Calculations on the (001) surface of Ba2HfO4 (I4/mmm) (13.6 Å film) with SevenNet-l3i5+D3(BJ) (machine-learned potential) yield a surface energy γ of 0.70 J m-2.
With GGA-PBE, we obtain for ordered In₀.₂₅Ga₀.₇₅Sb (Pmm2) (remark: doubtful) a Debye temperature derived from elastic moduli of 220.0 K.
With GGA-PBE, we obtain for a neutral sulfur monovacancy (VS) (next to 1 Cd and 3 Zn) in CdZn₂S₂Se (P3m1) (24-atom cell, chemical potentials of the pure elements) a defect formation enthalpy ΔHf of 3.71 eV.
Calculations on a (112̄0) slab of ordered Na₁.₅Li₁.₅Bi (P6̄m2) (slab thickness = 13.0 Å) with GGA-PBE yield a conduction band minimum below the vacuum level of 3.44 eV.
With GGA-PBE, we obtain for a (010) slab of ZrSn₂ (Fddd) (slab thickness = 4.8 Å) a mean distance to the closest neighbouring atom of 2.981 Å, a slab thickness between the outermost nuclei of 4.006 Å and a shortest interatomic distance of 2.956 Å.
With GGA-PBE, we obtain for a neutral oxygen interstitial (Oᵢ) in Mo₃IrO₈ (R3̄) (24-atom cell, chemical potentials of the pure elements) a defect formation enthalpy ΔHf of 1.18 eV.
In experiments on TiO2 (P42/mnm), the volume is 10.41 Å³/atom (diffraction). Calculations on TiO₂ (P3₁21) with LDA+U yield a cell volume per atom of 20.2 Å^3/atom.
Calculations on a 2D slab of CdSnS₂ (R3m) (thickness 1 layer) with rev-vdW-DF2 (remark: doubtful) yield an IP of 6.44 eV.
With r²SCAN, we obtain for Zr₃GeO₈ (I4̄2m) an E_f of -3.27 eV/atom.
Calculations on a neutral C interstitial in IrAl (P3m1) (under -3% of biaxial strain in the (0001) plane, 32-atom cell, Al-rich) with DFT-LDA (remark: doubtful: it includes the strain energy of another functional's geometry) yield a defect formation enthalpy ΔHf of 1.40 eV.
With GGA-PBEsol, we obtain for a scandium substitutional on titanium (Sc(Ti)) in TiVFe₂ (P4/mmm) (+1% equibiaxial strain parallel to (001), Sc doping level 12.5%) a density of states N(E) averaged over approximately EF ± 0.4 eV of 0.896 states/eV per atom, a spin polarization ratio near the Fermi energy of 35.09 %, a total magnetization of the cell of 4.849 μ_B and a maximum local spin moment of 0.533 μ_B.
Calculations on the (0001) surface of Sc2O3 (R-3c) (4.7 Å film) with GGA-PBEsol yield a conduction band minimum below the vacuum level of 1.45 eV.
Calculations on the (111) surface of Cu2O (Pn-3m) (4.9 Å film) with GGA-PBE yield a surface energy γ of 0.87 J m-2.
As measured, ThFe3 (R-3m) has a saturation moment per atom of 1.03 μB (PuNi3 type, 0 K). With r²SCAN, we obtain for ThFe3 (R-3m) a magnetic moment of 1.54 μ_B/atom.
With PBE+D3(BJ), we obtain for a niobium substitutional on titanium (NbTi) in TiMoS₃Se (P3m1) (1-in-4 replacement) (remark: doubtful) a density of states N(E) averaged over approximately EF ± 0.4 eV of 0.327 states/eV per atom.
With GGA-PBEsol, we obtain for a sheet of SrHfSe6 (remark: doubtful) a work function of 5.63 eV.